compound; symmetry; system; experiment; theory; result
K2ZnGeSe4; I-42m, #121; -; -; HSE; "theoretical least direct gap 2.87 eV; theoretical band gap with spin-orbit coupling 2.51 eV"
BiGeTe3; P-31m; -; -; HSE; "theoretical least direct gap 0.76 eV; theoretical band gap with spin-orbit coupling 0.08 eV"
Mg3ZnTe4; I-42m, #121; -; -; HSE; "theoretical least direct gap 2.94 eV; theoretical band gap with spin-orbit coupling 2.65 eV"
CaY2O4; Pnma, #62; -; -; HSE; "theoretical least direct gap 5.38 eV; theoretical band gap with spin-orbit coupling 5.38 eV; density 4.84 g/cm³; energy above competing phases 69 meV/atom"
SnGeO4; I41md; -; -; HSE; "theoretical least direct gap 3.06 eV; theoretical band gap with spin-orbit coupling 3.06 eV"
LaPS; Pnma, #62; -; -; HSE; "theoretical least direct gap 1.29 eV; theoretical band gap with spin-orbit coupling 0.76 eV; density 4.86 g/cm³; energy above competing phases -66 meV/atom"
SnNb(PO4)3; R3, #146; spin-restricted; -; r²SCANh; "theoretical least direct gap 4.65 eV; density 3.45 g/cm³"
Li3BiTe3; R-3; -; -; HSE; "theoretical least direct gap 2.44 eV; theoretical band gap with spin-orbit coupling 1.35 eV"
3C-SiC; F-43m, #216; -; smallest direct gap 6.0 eV (cubic, 300 K); r²SCAN; theoretical least direct gap 5.06 eV
cubic SrCl2; -; -; band gap 7.5 eV (Cl K and L2); r²SCAN+rVV10; theoretical least direct gap 5.89 eV
zircon-type TaBO4; -; -; -; HSE; "theoretical least direct gap 5.34 eV; theoretical band gap with spin-orbit coupling 5.30 eV"
MgHg2ZnTe4; I-4, #82; -; -; HSE; theoretical least direct gap 1.33 eV
hafnon (HfSiO4); -; -; HfSiO4 (amorphous): band gap 6.0 eV; HSE; "theoretical least direct gap 7.68 eV; theoretical band gap with spin-orbit coupling 7.28 eV"
InAl3As4; P-43m, #215; -; -; HSE; "theoretical least direct gap 2.19 eV; theoretical band gap with spin-orbit coupling 2.08 eV"
AlTe; P63/mmc; -; -; HSE06+D3; "theoretical least direct gap 2.60 eV; theoretical band gap with spin-orbit coupling 1.03 eV; density 4.35 g/cm³; energy above competing phases 16 meV/atom"
Ag2CdGeTe3Se; Cm, #8; -; -; HSE; "theoretical least direct gap 0.61 eV; theoretical band gap with spin-orbit coupling 0.44 eV"
LiSb3O4I2; Amm2, #38; -; -; r²SCAN+rVV10; theoretical least direct gap 2.32 eV
Ag2HgGeSe4; I-4; -; -; r²SCAN; theoretical least direct gap 0.24 eV
ZnAlAsS; Pmn2_1, #31; -; -; r²SCAN+rVV10; theoretical least direct gap 1.64 eV
Mg2GeO4; Imma; -; Mg2GeO4 (spinel, Fd-3m): optical gap 5.1 eV (film, spectroscopic ellipsometry); HSE; "theoretical least direct gap 5.06 eV; theoretical band gap with spin-orbit coupling 4.93 eV"
K2ZrTe3; P2_1/c, #14; -; -; HSE; theoretical least direct gap 0.73 eV
CsLaZnTe3; Cmcm; -; band gap 2.12 eV (orthorhombic, approximate); HSE; "theoretical least direct gap 2.32 eV; theoretical band gap with spin-orbit coupling 2.08 eV"
clinopyroxene NaScGe2O6; -; -; -; HSE; theoretical least direct gap 5.67 eV
MnAs2O6; P-31m, #162; -; -; HSE; "theoretical least direct gap 4.03 eV; density 5.31 g/cm³; energy above competing phases -45 meV/atom"
Na3Ca2SbS6; C2/m; -; -; HSE; "theoretical least direct gap 1.93 eV; theoretical band gap with spin-orbit coupling 1.90 eV"
LaAgTiO4; P4/nmm, #129; -; -; HSEsol; "theoretical least direct gap 3.34 eV; density 6.58 g/cm³; energy above competing phases 85 meV/atom"
Tl2Ca3Cl8; R-3m, #166; -; -; HSE; "theoretical least direct gap 5.72 eV; theoretical band gap with spin-orbit coupling 5.31 eV"
K3SbO4; P2/c, #13; -; -; HSE; "theoretical least direct gap 3.85 eV; theoretical band gap with spin-orbit coupling 3.73 eV"
AgHf7O16; P1; -; -; PBE0; "theoretical least direct gap 3.07 eV; density 9.97 g/cm³; energy above competing phases 142 meV/atom"
LaAgTe2; P2/m, #10; -; -; r²SCAN+rVV10; theoretical least direct gap 1.51 eV
Na2GeTeO6; P-31c, #163; -; -; HSE06+D3; "theoretical least direct gap 5.27 eV; theoretical band gap with spin-orbit coupling 5.20 eV; density 4.91 g/cm³; energy above competing phases -53 meV/atom"
cubic antiperovskite Sr3BiN; -; -; band gap 0.89 eV (powder, diffuse reflectance); HSE; "theoretical least direct gap 0.94 eV; theoretical band gap with spin-orbit coupling 0.60 eV"